We ran r2SCAN+U on rhombohedral FeAlRh2O6 (space group R3) and found that its V/N is 10.0 Å³/atom. We ran r2SCAN+rVV10 on hexagonal cuprous sulfide (space group P6122) (no spin) and found that its V/N is 15.8 Å³/atom. Experimentally, Cu2S (P43212) has a volume of 15.02 Å³/atom (diffraction). We ran r2SCAN+rVV10 on hexagonal Ti2PN (space group P63/mmc) and found that its V/N is 12.1 Å³/atom. When triclinic Ba3MoS6 (space group P-1) is calculated with DFT (r2SCAN), the V/N is 32.1 Å³/atom. We ran DFT (PBEsol) on tetragonal Co4Rh5Be3 (space group P4/mmm) and found that its V/N is 11.1 Å³/atom. We ran r2SCAN+rVV10 on trigonal silicon dioxide (space group P3121) and found that its V/N is 12.3 Å³/atom. Measurements on it find a volume of 12.58 Å³/atom (diffraction). We ran DFT (r2SCAN) on Th2HfO6 (space group P-3m1) and found that its V/N is 13.3 Å³/atom. We ran DFT (r2SCAN) on monoclinic CaMnZnP2 (space group P2/m) and found that its V/N is 19.2 Å³/atom. When orthorhombic TiPd3Si3 (space group Pnma) is calculated with DFT (r2SCAN), the V/N is 15.1 Å³/atom. When VMo2Cr (space group P-3m1) is calculated with DFT (r2SCAN), the V/N is 14.2 Å³/atom. When trigonal MgNb2N4 (space group P3) is calculated with DFT (r2SCAN), the V/N is 13.9 Å³/atom. We ran DFT (r2SCAN) on monoclinic In2AlN2 (space group Pm) and found that its V/N is 15.6 Å³/atom. We ran r2SCAN+rVV10 on triclinic ScP3N6 (space group P-1) (no spin) and found that its V/N is 10.7 Å³/atom. When trigonal Au2Ga2SiO4 (space group P3) is calculated with DFT (r2SCAN), the V/N is 14.3 Å³/atom. We ran r2SCAN+rVV10 on tetragonal LiMn2FeTe4 (space group I-42m) and found that its V/N is 29.6 Å³/atom. When monoclinic Co2ClF3 (space group P2/m) is calculated with r2SCAN+U+rVV10, the V/N is 13.3 Å³/atom. When orthorhombic Be2AlPN4 (space group Pmn21) is calculated with DFT (r2SCAN), the V/N is 8.4 Å³/atom. When tetragonal Cu2Sc3S3 (space group I4/mmm) is calculated with DFT (r2SCAN), the V/N is 17.0 Å³/atom. When tetragonal Ca2NiCoN2 (space group P42/mnm) is calculated with DFT (PBEsol), the V/N is 14.3 Å³/atom. We ran r2SCAN+D3 on tetragonal NbCo2 (space group I4/mmm) and found that its V/N is 13.3 Å³/atom. As measured, NbCo2 (Fd-3m) has a volume of 12.95 Å³/atom (diffraction). When orthorhombic Ga(HF2)F2 (space group Immm) is calculated with r2SCAN+rVV10, the V/N is 11.4 Å³/atom. When hexagonal Sn3SbAs (space group P63/mmc) is calculated with r2SCAN+rVV10, the V/N is 28.5 Å³/atom. When rhombohedral Bi2Sb (space group R-3m) is calculated with r2SCAN+rVV10, the V/N is 34.9 Å³/atom. We ran DFT (r2SCAN) on monoclinic Cu4Ti3O8 (space group P2/c) and found that its V/N is 12.0 Å³/atom.